DFT results

1. Y2C2HBr (Cm): r²SCAN+rVV10 volume 17.1 Å3/atom
2. Ti3Cr3BP2 (P-62m): DFT-r2SCAN volume 12.3 Å3/atom
3. β-RbSiH3: r²SCAN+rVV10 volume 17.6 Å3/atom
4. Cd2ZnTe3 (Cmc21): r²SCAN+rVV10 volume 32.3 Å3/atom
5. LuHfSbTe (R3m): DFT-PBEsol volume 25.1 Å3/atom
6. YThB4C2 (Pmm2): DFT-PBEsol volume 11.6 Å3/atom
7. Sr2RhHg (Fm-3m): DFT-PBEsol volume 25.8 Å3/atom
8. SrGa2As2 (R-3m): DFT-r2SCAN volume 24.4 Å3/atom
9. AgPbMgF5 (P-1): DFT-r2SCAN volume 13.3 Å3/atom
10. LuPdAs (P63mc): DFT-r2SCAN volume 18.9 Å3/atom
11. ScNbSn (P63/mmc): DFT-r2SCAN volume 20.1 Å3/atom
12. LuSeF (Cmcm): DFT-PBE volume 21.2 Å3/atom
13. perovskite MnTiO3: DFT-r2SCAN volume 10.2 Å3/atom [expt.: MnTiO3 (R-3): volume = 10.89 Å³/atom (diffraction)]
14. SrAl6Si4 (R-3c): DFT-r2SCAN volume 18.4 Å3/atom
15. LiPbO(OH) (Pmn21): rev-vdW-DF2 volume 12.3 Å3/atom
16. YP12I3 (Cmc21): r²SCAN+rVV10 volume 24.8 Å3/atom